tetragonal Li2BeSiO4 [I-4, #82] by r2SCAN → V/N 8.8 Å^3/atom; vs experiment: Li2BeSiO4 (Pc): volume = 8.88 Å³/atom (diffraction)